Computed values

Formula	Space group	Case	Theory	Remark	Result	measured
LaSe2	Immm	+0.75% biaxial strain in the (010) plane	optB88-vdW	-	energy relative to the unstrained cell 0.786 meV/atom; mean in-plane stress, positive in tension 0.559 GPa	-
A15 Nb₃Pt	Pm3̄n	-	r2SCAN	-	density of states within about 0.2 eV of the Fermi level 1.264 states/eV per atom	-
LaYAuGe	Amm2	-	PBEsol	-	phonon-limited resistivity at 300 K 75.9 μΩ cm	-
Ni₉GaGe₂	P3̄m1	-	r2SCAN+rVV10	-	energy of formation -0.27 eV/atom	-
zinc-blende InN	-	-	r2SCAN	-	Poisson's ratio (Hill average) 0.325; longitudinal speed of sound in a polycrystal 5.589 km/s; transverse speed of sound in a polycrystal 2.845 km/s; elastic Debye temperature 379.4 K	InN (wurtzite, P63mc): Debye temperature 660 K (calorimetric, calorimetry)
Fr₂NbOF₅	I4mm	-3% [100] uniaxial strain	r2SCAN+rVV10	-	energy relative to the unstrained cell 0.983 meV/atom; uniaxial stress, positive in tension -0.529 GPa	-
Co₂TaAl₃	Cmmm	-	LDA	-	density of states within about 0.2 eV of the Fermi level 0.697 states/eV per atom	-
CaMgTi₂O₆	R3	-	SOGGA	doubtful	hole mass (harmonic mean over directions) 1.939 m_e	-
zinc-blende AlN	-	(001) biaxial strain, ε = -1.5%	PBEsol	without LO-TO splitting	top optical phonon 675 cm-1	AlN (F-43m): highest zone-centre phonon 646 cm⁻¹ (film, infrared spectroscopic ellipsometry)
Mg₂ScAg	P4/mmm	-	SevenNet-l3i5 (machine-learned potential)	-	volume 21.1 Å³/atom	-
NiPt₅Cu₄Ga₂	C2/m	at 12 GPa	r2SCAN	-	lattice constant a 7.761 Å; lattice constant b 6.848 Å; lattice constant c 6.068 Å; density 15.51 g/cm³; mean distance to the nearest neighbour 2.553 Å; shortest distance from Ni to its first shell of neighbours 2.576 Å	-
YZrSb	P4/nmm	-	OFR2	-	energy of formation -0.92 eV/atom	-
TiNb₂AlC₂	P3m1	-	r2SCAN	-	energy of formation -0.78 eV/atom	-
Zn₃As₂O₈	P1̄	-	MACE-MPA-0 (machine-learned potential)	-	lowest optical phonon at the zone centre (negative if imaginary) 41.30 cm⁻¹	-
GaN	-	+1.2% [112̄0] uniaxial strain	GW (G0W0@PBEsol)	doubtful: the result may have an error that comes from the set-up or the analysis	computed band gap 2.98 eV	unstrained GaN (wurtzite, P63mc): band gap 3.39 eV (298 K)
ordered Mg₀.₇₅Cd₀.₂₅S	P4̄3m	-2.25% [001] uniaxial strain	r2SCAN	-	energy relative to the unstrained cell 1.112 meV/atom; uniaxial stress, positive in tension -0.630 GPa	-
LiSeAsS	Pm	-	RPA@r2SCAN	doubtful: it includes the strain energy of another functional's geometry	energy of formation -0.72 eV/atom	-
MgSc₂InN	P4/mmm	-	r2SCAN	-	lowest optical phonon at the zone centre (negative if imaginary) 151.5 cm⁻¹	-
Pb4CdS5	R-3m	-	HSE06	-	lattice constant a 4.146 Å; lattice constant c 50.80 Å; density 7.256 g/cm³; mean distance to the nearest neighbour 2.914 Å	-
Ta₃Ti₃N₄	P4mm	constrained to the Ta₃W₃N₄ lattice	r2SCAN	-	resistivity from phonons at 300 K (in the basal plane) 31.25 μΩ cm; resistivity from phonons at 300 K (along c) 273.4 μΩ cm; electron-phonon coupling constant λ 0.598; electrons' mean free path at 300 K 2.965 nm	-
MgMnPt₂	Pmmm	+0.75% [110] uniaxial strain	PBEsol+DMFT	-	computed band gap 0.00 eV	-
Sr2Sc2Si2PN5	P1	-	PBEsol	-	static permittivity 18.7	-
Ti3TaN	Pm-3m	-	PBEsol	-	volume 14.1 Å³/atom	-
In₄Al₂NSb₂As₃	Pm	-	mBEEF	doubtful: it includes the strain energy of another functional's geometry	energy of mixing from In4Al2NSb5 and In4Al2NAs5 in the Pm structure 20.00 meV/atom	-
K₂RbPS₄	I4̄2m	-	PET-OMat-S (machine-learned potential)	without LO-TO splitting	top optical phonon 510 cm-1	-
PdInSb	P3m1	-	PBEsol	-	resistivity times mean free path, ρλ (in the basal plane) 8.136 10⁻¹⁶ Ω m²; resistivity times mean free path, ρλ (along c) 15.12 10⁻¹⁶ Ω m²	-
LiYSn₂	I4/mmm	-	r2SCAN	-	lowest optical phonon at the zone centre (negative if imaginary) 82.94 cm⁻¹	-
Mg3HgTe4	P-43m	at 6 GPa	PET-OMat-S (machine-learned potential)	-	volume 30.7 Å³/atom	-
ordered HfSn₀.₅Si₀.₅O₄	Cmm2	-	HSE06	-	lattice constant a 6.540 Å; lattice constant b 6.579 Å; lattice constant c 6.157 Å; density 7.920 g/cm³; mean distance to the nearest neighbour 1.909 Å	-
ordered Zr₃Sn₀.₅Si₀.₅	Pm3̄	-	PBEsol	-	density of states within about 0.4 eV of the Fermi level 1.231 states/eV per atom; shear modulus (Hill average) 43.56 GPa; Young's modulus (Hill average) 115.9 GPa; highest zone-centre vibration of the computed cell 229.9 cm⁻¹; energy of mixing from Zr3Si and Zr3Sn in the Pm-3n structure 15.71 meV/atom; Poisson's ratio (Hill average) 0.331	-
Ba2LaPt3Sn3	R32	-	LAK	doubtful: the cell and its end members may not have kept one structure	energy of mixing from BaPtSn and LaPtSn in the P-6m2 structure 38.25 meV/atom	-
MgSbSe2I	C2/m	-0.8% uniaxial strain along [100]	PBEsol	without LO-TO splitting	top optical phonon 272 cm-1	-